wurtzite ZnO in P63mc by r2SCAN+U → calculated E$_{g}$ (direct) 1.24 eV [measured: band gap = 3.3 eV (hexagonal)]
MgZn$_{3}$Se$_{4}$ in I$\bar{4}$2m by HSE06 hybrid DFT → calculated E$_{g}$ (direct) 2.62 eV, calculated density 4.65 g cm⁻³, ΔE vs. competing phases 10 meV atom⁻¹
Zn$_{2}$HfO$_{4}$ in P4$_{1}$22 by HSE06 hybrid DFT → calculated E$_{g}$ (direct) 4.59 eV, calculated density 7.50 g cm⁻³, ΔE vs. competing phases 74 meV atom⁻¹
InAlN$_{2}$ in Pna2$_{1}$ by HSE06 hybrid DFT → calculated E$_{g}$ (direct) 2.78 eV, calculated SOC-corrected band gap 2.77 eV [measured: Al0.5In0.5N (alloy, wurtzite, P63mc): optical gap = 2.56 eV (film, sputtered on sapphire, degenerate n-type 10^20-10^21 cm-3, Burstein-Moss shifted)]
monoclinic lithium zirconium oxide in C2/c by HSE06 hybrid DFT → calculated E$_{g}$ (direct) 5.51 eV [measured: smallest direct gap = 5.5 eV (powder, UV-vis diffuse reflectance)]
MoSiO$_{5}$ in C2/c by HSE06 hybrid DFT → calculated E$_{g}$ (direct) 3.78 eV, calculated SOC-corrected band gap 3.70 eV, calculated density 3.85 g cm⁻³, ΔE vs. competing phases 214 meV atom⁻¹
Hf$_{2}$ZrN$_{4}$ in Cmcm by r2SCANh → calculated E$_{g}$ (direct) 1.03 eV, calculated SOC-corrected band gap 0.78 eV, calculated density 10.02 g cm⁻³
Sr$_{7}$Pa$_{4}$TiF$_{44}$ in P1 by HSE06 hybrid DFT → calculated E$_{g}$ (direct) 2.95 eV
GdMoO4Cl in C2/m by HSE06 hybrid DFT → calculated E$_{g}$ (direct) 4.27 eV, calculated SOC-corrected band gap 3.91 eV
Zn3Al2Se6 in R3 by HSE06 hybrid DFT → calculated E$_{g}$ (direct) 2.92 eV, calculated SOC-corrected band gap 2.83 eV
SrPO3F in P21/c by HSE06 hybrid DFT → calculated E$_{g}$ (direct) 7.45 eV, calculated density 3.68 g cm⁻³, ΔE vs. competing phases 9 meV atom⁻¹
Ba$_{4}$PtO$_{6}$ in R$\bar{3}$c by HSE06 hybrid DFT → calculated E$_{g}$ (direct) 3.54 eV, calculated SOC-corrected band gap 3.41 eV